CoSbS (P213), N substituting for S, 1 in 8 by PET-OMat-S (machine-learned potential) -> substitution energy E$_{sub}$ 2.74 eV
(11$\bar{2}$0)-oriented rhombohedral ordered Mg$_{0.75}$Zn$_{0.25}$O surface (R$\bar{3}$m), slab thickness = 6.0 Å by PBEsol -> conduction band minimum below the vacuum level 3.32 eV
(001)-oriented monoclinic Be-Cu compound Be$_{3}$Cu surface (C2/m), slab thickness = 6.4 Å by LDA -> surface formation energy 2.42 J m⁻²
Janus SnSSe (P3m1), sheet, 4 layers by r²SCAN+rVV10 (remark: doubtful) -> ionization potential (IP) 6.66 eV
trigonal ordered Sn$_{0.125}$Si$_{0.375}$Ge$_{0.5}$ (P3m1), neutral V$_{\mathrm{Si}}$ center (next to 4 Si), 32-atom supercell by PBE -> mean outward relaxation of the nearest neighbours around the defect -0.566 Å, max. displacement of host atoms 1.972 Å
zinc blende copper(I) chloride (F$\bar{4}$3m) by r2SCAN -> heat of formation -0.55 eV per atom [experiment: formation enthalpy -134 kJ/mol (298.15 K)]
orthorhombic TiO$_{2}$ (titanium dioxide) (Imma), Ti-site vanadium, +3% (100) epitaxial strain, dopant fraction 1/10 by PBE0+D3(BJ) (remark: doubtful) -> calculated widest band gap in the vicinity of the Fermi level 3.366 eV [experiment: undoped TiO2 (phase not stated): band gap 3.0 eV (bulk)]
(0001)-oriented hexagonal lanthanum oxide surface, slab thickness = 6.0 Å by PBE -> calculated band gap E$_{g}$ 3.89 eV [experiment: bulk La2O3 (P-3m1): band gap 5.4 eV (single crystal, optical absorption edge)]
tetragonal Pd-Ga compound PdGa$_{5}$ (I4/mcm), neutral V$_{\mathrm{Pd}}$ center, Pd-rich environment, 24 atoms per supercell by PBEsol -> E$_{form}$ 2.07 eV
ferroelectric lithium niobate by AM05 -> elastic tensor component C$_{44}$ 54.40 GPa, polycrystalline Poisson's ratio ν (Hill average) 0.250, longitudinal acoustic velocity (polycrystalline average) 6.415 km/s, transverse elastic wave velocity in the polycrystal 3.704 km/s, elastic-constant Debye temperature T$_{D}$ 555.6 K [experiment: C44 59.5 GPa (trigonal ferroelectric, point group 3m, single crystal, 298 K, impedance spectroscopy resonance), Poisson's ratio 0.25, longitudinal speed of sound 7.4 km/s, transverse speed of sound 3.57 km/s, Debye temperature 560 K (calorimetric, approximate; same value from elastic constants)]
(010)-oriented orthorhombic ordered Zr$_{0.5}$Hf$_{0.5}$O$_{2}$ surface (Pmmn), slab thickness = 3.5 Å by LDA -> ionization potential (IP) 6.36 eV
ZrSn3Se7S (Cm) by r²SCAN+D3(BJ) -> electron band mass 0.48 m₀